According to DFT-LDA, NiAsTe [Pmn21] has a volume of 18.5 Å³/atom.
According to DFT (PBEsol), Ba2Cu3AgO4 [C2/m, #12] has an energy of formation of -1.32 eV/atom.
According to DFT (PBEsol), B3 BeTe has a volume of 22.1 Å³/atom.
According to DFT (PBEsol), ordered Hf0.5Zr1.5Cu [P4mm, #99] has an elastic constant C33 of 161.7 GPa, an elastic constant C44 of 69.94 GPa, a Poisson's ratio (Hill average) of 0.314, a longitudinal speed of sound in a polycrystal of 4.702 km/s, a transverse speed of sound in a polycrystal of 2.451 km/s and an elastic Debye temperature of 308.4 K.
According to HSEsol+SOC, Ag2Au [I4/mmm, #139] (+3% biaxial strain in the (001) plane) has a volume of 17.0 Å³/atom.
According to DFT (PBEsol), MgGa2PbN4 [I-42m, #121] has a lowest optical phonon at the zone centre (negative if imaginary) of 134.6 cm⁻¹.
According to PET-OMat-S (machine-learned potential), Ir2In3 [P-3m1, #164] (remark: without LO-TO splitting) has a top optical phonon of 188 cm-1.
According to HSE03, NiAs-type SnCu [P63/mmc] (-1.2% biaxial strain in the (10-10) plane) has a volume of 18.8 Å³/atom. In experiments on unstrained SnCu (P63/mmc), the volume is 19.33 Å³/atom (diffraction).
At the WC level, AlYGaSn [Pmmm, #47] shows a mean Fermi velocity of 6.908 10⁵ m/s.
According to HISS, HfRhCuSn [F-43m, #216] has a shear modulus (Hill average) of 39.11 GPa, a Young's modulus (Hill average) of 109.2 GPa, an elastic constant C11 of 188.1 GPa, an elastic constant C12 of 167.1 GPa, an elastic constant C44 of 86.34 GPa and a Poisson's ratio (Hill average) of 0.396.
According to r²SCAN+D3(BJ), ordered Ga2Se2.5S0.5 [Cm, #8] has a highest zone-centre vibration of the computed cell of 355.9 cm⁻¹ and an energy of mixing from Ga2S3 and Ga2Se3 in the Cmc21 structure of 5.645 meV/atom.
At the Stillinger-Weber (force field) level, Cd4Zn3Se7 [R3m, #160] shows a volume of 25.4 Å³/atom.
According to DFT-LDA, Pt2CuGa [P4/mmm] has an energy of formation of -0.50 eV/atom.
At the WC level, VGa [Cmcm] (on the lattice of TaGa) shows a density of states within about 0.2 eV of the Fermi level of 0.544 states/eV per atom and a mean Fermi velocity of 2.281 10⁵ m/s.
According to DFT-LDA, Ca2AlN4 [I4/mmm, #139] (remark: doubtful: it includes the strain energy of another functional's geometry) has an energy of formation of -0.29 eV/atom.
According to DFT (PBEsol), Au3VS2Te2 [Cmm2, #35] has a bulk modulus of 38 GPa.